| Formula | Symmetry | System | Method | Remark | Result | measured |
|---|---|---|---|---|---|---|
| GaAl5P6 | P-4m2, tetragonal | at 3 GPa | r²SCAN | without LO-TO splitting | ω_max(Γ) 506 1/cm | - |
| NaN3 (sodium azide) | R-3m, rhombohedral | - | LDA | - | volume 13.2 Å³/atom | - |
| CdZn3Se3Te | Cm, monoclinic | - | r²SCAN | doubtful | hole effective mass (harmonic mean over directions) 0.320 m_0 | - |
| NaCl-type zinc selenide | - | - | WC | - | electronic DOS in a window of about ±0.2 eV centered on the Fermi energy 0.365 states/eV per atom; mean Fermi velocity ⟨vF⟩ 4.796 10⁵ m/s | - |
| ScGa4AlAs6 | P3m1 | - | OFR2 | - | heat of formation -0.49 eV/atom | - |
| BaCaPBr | R-3m, rhombohedral | - | r²SCAN | - | lowest zone-center optical phonon frequency (negative if imaginary) 43.38 1/cm; lattice thermal conductivity (κxx + κyy + κzz)/3 at 300 K 1.089 W m⁻¹ K⁻¹; lattice contribution to the thermal conductivity normal to the c axis at 300 K 1.275 W m⁻¹ K⁻¹; lattice thermal conductivity parallel to c (300 K) 0.719 W m⁻¹ K⁻¹; average lattice thermal conductivity of the isotopically pure crystal at 300 K 1.094 W m⁻¹ K⁻¹ | - |
| Na2In3Br4Cl | C2/m, monoclinic | - | r²SCAN | - | largest normal-mode wavenumber at the simulation cell's Brillouin-zone center 171.1 1/cm; excess enthalpy over a mechanical mixture of C2/m Na2In3Br5 and C2/m Na2In3Cl5 7.242 meV atom⁻¹ | - |
| CaGeS2 | Pm, monoclinic | - | GGA-PBEsol | - | volume 21.5 Å³/atom | - |
| BeAg2SnS4 | I-4 | - | GGA-PBEsol | doubtful | static dielectric constant κ 11.1 | - |
| HfTi2N2 | Immm, orthorhombic | at 7.5 GPa | GGA-PBEsol | - | electronic DOS in a window of about ±0.2 eV centered on the Fermi energy 0.384 states/eV per atom | - |
| Ta4GeSi7 | P4mm | - | rev-vdW-DF2 | - | heat of formation -0.35 eV/atom | - |
| ScAlN2 | P-4m2 | - | MS0 | - | calculated minimum vertical band gap 3.398 eV | - |
| Mg2SeTe | P3m1 | at 3 GPa | mBEEF | - | calculated minimum vertical band gap 2.918 eV | - |
| GaSn | P-6m2, hexagonal | - | r²SCAN | - | mass density 6.753 g/cm3; mean distance to the closest neighbouring atom 3.189 angstrom; a 3.210 angstrom; c-axis length 5.191 angstrom; mean distance between the gallium site and the 12 closest atoms 3.200 angstrom | - |
| SiP (silicon phosphide) | C2/m, monoclinic | +1.5% [010] uniaxial strain | r²SCAN+D3(BJ) | - | volume 20.5 Å³/atom | unstrained SiP (Cmc21): volume = 20.64 Å³/atom (293 K, diffraction) |
| SiC | P3m1 | - | revTPSS | - | volume 10.3 Å³/atom | SiC (R3m): volume = 10.33 Å³/atom (diffraction) |
| ordered Hg0.5Zn0.5Te | I-42d, tetragonal | at 4.5 GPa | GGA-PBEsol | without LO-TO splitting | ω_max(Γ) 215 1/cm | - |
| In3NbS4 | I-43m, cubic | - | r²SCAN | - | heat of formation -0.67 eV/atom | - |
| BaPb2S3 | Immm | - | HSE | doubtful | me* 0.27 m_0 | - |
| V5Si | Cmmm | - | r²SCAN | - | lowest zone-center optical phonon frequency (negative if imaginary) 145.0 1/cm | - |
| CdRh2Zn | Fm-3m | - | GGA-PBEsol | - | lowest zone-center optical phonon frequency (negative if imaginary) 149.2 1/cm | - |
| BaAl2S4 (barium thioaluminate) | Ama2, orthorhombic | - | r²SCAN | - | me* 1.07 m_0 | - |
| CaMgAgGa | F-43m, cubic | - | PET-OMAD-S (machine-learned potential) | - | volume 20.7 Å³/atom | - |
| A15 Ta3Ge | - | - | r²SCAN | - | mass density 15.00 g/cm3; mean distance to the closest neighbouring atom 2.649 angstrom; a 5.146 angstrom; mean distance between the tantalum site and the 14 closest atoms 2.990 angstrom | Ta3Ge (Fe3P type, I-4): density = 14.83 g/cm³ (X-ray density, X-ray powder diffraction) |
| CeFeGe3 | I4mm, tetragonal | +1% [001] uniaxial strain | GGA-PBEsol | - | volume 17.6 Å³/atom | - |
| ordered Hg0.5Cd0.5S | P3m1, trigonal | at the lattice parameters of HgZnS2 | HSE | - | calculated minimum vertical band gap 1.461 eV | - |
| VRu2Si | Fm-3m, cubic | - | r²SCAN | not the ground state | electronic DOS in a window of about ±0.2 eV centered on the Fermi energy 0.549 states/eV per atom; mean Fermi velocity ⟨vF⟩ 2.125 10⁵ m/s; spin polarisation near the Fermi level 99.59 %; largest on-site spin moment 1.045 Bohr magnetons | - |
| Cu3Ga3SiSe8 | P-4, tetragonal | - | HSE | - | a 5.656 angstrom; c-axis length 10.68 angstrom; mass density 5.152 g/cm3; mean distance to the closest neighbouring atom 2.383 angstrom | - |
| KSbF6 | Fm-3m | - | HSE | - | mass density 2.422 g/cm3; mean distance to the closest neighbouring atom 1.990 angstrom; a 9.101 angstrom | KSbF6 (cubic, Ia-3): density = 3.457 g/cm³ |
| TlPbI3 (thallium lead iodide) | I4/mcm, tetragonal | - | GGA-PBEsol | without LO-TO splitting | ω_max(Γ) 124 1/cm | - |
| L10 PtPd | P4/mmm, tetragonal | - | LDA | - | volume 14.4 Å³/atom | - |
| In4SbPBi2 | I-4, tetragonal | under biaxial strain of +3% in the (001) plane | GGA-PBEsol | - | calculated band gap Eg 0.00 eV | - |